Simulation summary

## Zr3S2Se4 (P-3m1)
HSE06+D3(BJ) results
volume: 23.0 Å³ per atom

## ZnMoN2 (P63/mmc)
GLLB-SC results
hole mass (harmonic mean over directions): 0.759 m_e

## wurtzite boron monophosphide, biaxially strained by +1.5% in the (11-20) plane
r2SCAN results
remark: without LO-TO splitting
highest zone-center phonon frequency: 804 cm⁻¹
lab value: unstrained BP (zinc blende, F-43m): highest zone-centre phonon 794 cm⁻¹ (300 K, Raman scattering)

## SnPbCl2I2 (P-1, no. 2)
rVV10 results
remark: without LO-TO splitting
highest zone-center phonon frequency: 187 cm⁻¹

## AlScZr2 (P4mm)
PBEsol results
density of states within about 0.2 eV of the Fermi level: 0.951 states/eV per atom
mean Fermi velocity: 2.870 10⁵ m/s
shear modulus (Hill average): 36.59 GPa
Young's modulus (Hill average): 96.58 GPa
elastic constant C11: 149.9 GPa
elastic constant C12: 35.00 GPa

## SrS2 (strontium disulfide) (Immm, no. 71)
HSE06 results
calculated band gap: 1.74 eV
lab value: SrS2 (C2/c): band gap 2.47 eV (nanostructure, diffuse reflectance)

## HfMnFeP2 (F222, no. 22)
HSE06 results
volume: 12.5 Å³ per atom

## Mg3PtGa3Ge2 (P-62m, no. 189)
HISS results
volume: 17.5 Å³ per atom

## β-cristobalite SiO2 (I-42d), +2% uniaxial strain along [100]
r2SCAN results
remark: without LO-TO splitting
highest zone-center phonon frequency: 1149 cm⁻¹
lab value: unstrained SiO2 (P42/mnm): highest zone-centre phonon 966.2 cm⁻¹ (Raman)

## Ca4BiSeSI (I-4m2, no. 119)
PET-OMAD-S (machine-learned potential) results
volume: 28.5 Å³ per atom

## 2H-germanium, biaxially strained by -1.2% in the (11-20) plane
r2SCAN results
strain normal to the (11-20) plane: 0.552 %

## SnO2 (tin(IV) oxide) (Pbca, no. 61), +1.5% biaxial strain in (001), no Poisson relaxation
PBEsol results
lowest optical phonon at the zone centre (negative if imaginary): 69.71 cm⁻¹